DFT results

Within GLLB-SC, K₂SeBr₆ (potassium hexabromoselenate) in Fm-3m, cubic is found to have an electron effective mass of 0.40 m0.

SnZrS₃Se in P3m1, trigonal was studied in PBE+D3(BJ), where its calculated band gap Eg equals 0.52 eV.

Within DFT (PBEsol), FeGe₂ (iron digermanide) in Fmmm, orthorhombic ((110) plane strained biaxially by +1%) (remark: doubtful: the run may have ended in a false, metastable or unconverged electronic or spin state) is found to have a DOS within ~0.4 eV of EF of 0.488 states/eV per atom and a max. atomic spin moment ms of 1.290 Bohr magnetons. In the lab, unstrained FeGe2 (I4/mcm) shows an ordered moment of 1 μB (for Fe, 4.2 K, approximate).

Within DFT (PBE), ZrPt3Se8 in C2/m (+3% uniaxial strain along [001]) is found to have a DOS within ~0.4 eV of EF of 0.264 states/eV per atom.

Zr₂PbSrO₆ in P4/mmm, tetragonal was studied in DFT (PBEsol), where its atomic volume equals 14.1 Å3/atom.

SnHfO₄ in P2₁/m, monoclinic (P21/m ordering, 60% unlike pairs) was studied in DFT (PBE) (remark: doubtful: it includes the strain energy of another functional's geometry), where its ΔEf equals -2.42 eV atom⁻¹.

TiS (titanium monosulfide) in P-6m2, hexagonal (+1% [0001] uniaxial strain) was studied in DFT (PBEsol), where its unit-cell parameter a equals 3.212 Å, its cell length c equals 3.218 Å, its density ρ equals 4.616 g/cm^3, its average nearest-neighbor distance equals 2.455 Å, its distance from sulfur to the closest atom in its first coordination shell equals 2.455 Å and its distance from sulfur to the furthest atom in its first coordination sphere equals 2.455 Å. When unstrained TiS (P-6m2) is measured, a = 3.287, c = 3.21 Å (powder). When unstrained TiS (P63/mmc) is measured, the density is 4.57 g/cm³ (x-ray).

RuTiO₄ in Cmmm, orthorhombic was studied in r2SCAN meta-GGA, where its DOS within ~0.2 eV of EF equals 0.389 states/eV per atom, its electron spin polarization in an energy window around EF equals -91.62 % and its max. atomic spin moment ms equals 1.151 Bohr magnetons.